{"compound": "orthorhombic LiInTe₂", "space_group": "No. 26", "method": "r²SCAN+rVV10", "remark": "without LO-TO splitting", "highest phonon wavenumber at q = 0 (without LO–TO splitting) [cm⁻¹]": 340}
{"compound": "tetragonal Zn₁₀Si₉As₁₂P₄Te₄", "space_group": "No. 82", "method": "r²SCANh", "remark": "without LO-TO splitting", "highest phonon wavenumber at q = 0 (without LO–TO splitting) [cm⁻¹]": 474}
{"compound": "cubic HfSi", "space_group": "No. 216", "method": "HSEsol", "remark": "without LO-TO splitting", "highest phonon wavenumber at q = 0 (without LO–TO splitting) [cm⁻¹]": 309}
{"compound": "SrPa2B2O8", "space_group": "R-3m", "method": "r²SCAN+rVV10", "remark": "without LO-TO splitting", "highest phonon wavenumber at q = 0 (without LO–TO splitting) [cm⁻¹]": 949}
{"compound": "Na2BiSbSe4", "space_group": "P21/c", "method": "DFT-r2SCAN", "remark": "without LO-TO splitting", "highest phonon wavenumber at q = 0 (without LO–TO splitting) [cm⁻¹]": 199}
{"compound": "orthorhombic Si₂C₅", "space_group": "No. 33", "method": "DFT-r2SCAN", "remark": "without LO-TO splitting", "highest phonon wavenumber at q = 0 (without LO–TO splitting) [cm⁻¹]": 1838}
{"compound": "CuB3P2S2", "space_group": "P-4m2", "method": "DFT-HSE06", "remark": "without LO-TO splitting", "highest phonon wavenumber at q = 0 (without LO–TO splitting) [cm⁻¹]": 824}
{"compound": "monoclinic Sr₃Be₄Si₄B₄O₂₁", "space_group": "No. 4", "method": "DFT-r2SCAN", "remark": "without LO-TO splitting", "highest phonon wavenumber at q = 0 (without LO–TO splitting) [cm⁻¹]": 1209}
{"compound": "triclinic WO₃", "space_group": "No. 2", "method": "r²SCANh", "remark": "without LO-TO splitting", "highest phonon wavenumber at q = 0 (without LO–TO splitting) [cm⁻¹]": 1098}
{"compound": "monoclinic WO₂(SeO₃)", "space_group": "No. 14", "method": "r²SCAN+D4", "remark": "without LO-TO splitting", "highest phonon wavenumber at q = 0 (without LO–TO splitting) [cm⁻¹]": 1039}
{"compound": "monoclinic Hf₂TiNb₃O₉N₃", "space_group": "No. 4", "method": "DFT-HSE06", "remark": "without LO-TO splitting", "highest phonon wavenumber at q = 0 (without LO–TO splitting) [cm⁻¹]": 822}
{"compound": "rhombohedral Bi₂SnTe₄", "space_group": "No. 166", "method": "r²SCAN+rVV10", "remark": "without LO-TO splitting", "highest phonon wavenumber at q = 0 (without LO–TO splitting) [cm⁻¹]": 143, "experiment": "highest zone-centre phonon = 131 cm⁻¹ (single crystal, Raman at 514 nm)"}
{"compound": "monoclinic CsAlO₂", "space_group": "No. 10", "method": "r²SCAN0", "remark": "without LO-TO splitting", "highest phonon wavenumber at q = 0 (without LO–TO splitting) [cm⁻¹]": 947}
{"compound": "BaPbTi2O6", "space_group": "Amm2", "method": "r²SCANh", "remark": "without LO-TO splitting", "highest phonon wavenumber at q = 0 (without LO–TO splitting) [cm⁻¹]": 696}
{"compound": "orthorhombic YIrSe₃", "space_group": "No. 62", "method": "HSE06+D3", "remark": "without LO-TO splitting", "highest phonon wavenumber at q = 0 (without LO–TO splitting) [cm⁻¹]": 268}
{"compound": "Mg4FeO5", "space_group": "P21/m", "method": "PBEsol+U", "remark": "without LO-TO splitting", "highest phonon wavenumber at q = 0 (without LO–TO splitting) [cm⁻¹]": 611}
{"compound": "Ta2O5", "space_group": "C2", "method": "r²SCANh", "remark": "without LO-TO splitting", "highest phonon wavenumber at q = 0 (without LO–TO splitting) [cm⁻¹]": 792}
{"compound": "rhombohedral Pb₄Zr₃GeO₁₂", "space_group": "No. 160", "method": "DFT-HSE06", "remark": "without LO-TO splitting", "highest phonon wavenumber at q = 0 (without LO–TO splitting) [cm⁻¹]": 822}
{"compound": "monoclinic LiTiOF₃", "space_group": "No. 7", "method": "r²SCANh", "remark": "without LO-TO splitting", "highest phonon wavenumber at q = 0 (without LO–TO splitting) [cm⁻¹]": 889}
{"compound": "monoclinic Cs₅Ta₂Nb₃O₁₀F₁₀", "space_group": "No. 8", "method": "DFT-r2SCAN", "remark": "without LO-TO splitting", "highest phonon wavenumber at q = 0 (without LO–TO splitting) [cm⁻¹]": 949}
{"compound": "Ba2WO5", "space_group": "Pnma", "method": "DFT-HSE06", "remark": "without LO-TO splitting", "highest phonon wavenumber at q = 0 (without LO–TO splitting) [cm⁻¹]": 864}
{"compound": "BaBiScHfS6", "space_group": "Pc", "method": "HSEsol", "remark": "without LO-TO splitting", "highest phonon wavenumber at q = 0 (without LO–TO splitting) [cm⁻¹]": 399}
{"compound": "Ca3WO6", "space_group": "P21/c", "method": "r²SCANh", "remark": "without LO-TO splitting", "highest phonon wavenumber at q = 0 (without LO–TO splitting) [cm⁻¹]": 828, "experiment": "highest zone-centre phonon = 810 cm⁻¹ (polycrystal, Raman)"}
{"compound": "monoclinic Li₂LuScCO₂", "space_group": "No. 11", "method": "DFT-r2SCAN", "remark": "without LO-TO splitting", "highest phonon wavenumber at q = 0 (without LO–TO splitting) [cm⁻¹]": 690}
{"compound": "TeSe4", "space_group": "Cc", "method": "r²SCAN+D4", "remark": "without LO-TO splitting", "highest phonon wavenumber at q = 0 (without LO–TO splitting) [cm⁻¹]": 283}
{"compound": "ZnTiMoO6", "space_group": "Pbcn", "method": "r²SCANh", "remark": "without LO-TO splitting", "highest phonon wavenumber at q = 0 (without LO–TO splitting) [cm⁻¹]": 914}
{"compound": "monoclinic NaAu₃Ga₄S₈", "space_group": "No. 5", "method": "r²SCANh", "remark": "without LO-TO splitting", "highest phonon wavenumber at q = 0 (without LO–TO splitting) [cm⁻¹]": 409}
{"compound": "trirutile-type MgTa₂O₆", "method": "DFT-r2SCAN", "remark": "without LO-TO splitting", "highest phonon wavenumber at q = 0 (without LO–TO splitting) [cm⁻¹]": 891}
{"compound": "Hg4MoO5", "space_group": "P2/c", "method": "r²SCAN+rVV10", "remark": "without LO-TO splitting", "highest phonon wavenumber at q = 0 (without LO–TO splitting) [cm⁻¹]": 911}
{"compound": "monoclinic LuMgHgAuS₄", "space_group": "No. 10", "method": "HSEsol", "remark": "without LO-TO splitting", "highest phonon wavenumber at q = 0 (without LO–TO splitting) [cm⁻¹]": 415}
{"compound": "Y2Be2SiO7", "space_group": "P-421m", "method": "DFT-r2SCAN", "remark": "without LO-TO splitting", "highest phonon wavenumber at q = 0 (without LO–TO splitting) [cm⁻¹]": 1023}
{"compound": "trigonal Sr₅Ta₄O₁₅", "space_group": "No. 164", "method": "DFT-HSE06", "remark": "without LO-TO splitting", "highest phonon wavenumber at q = 0 (without LO–TO splitting) [cm⁻¹]": 912}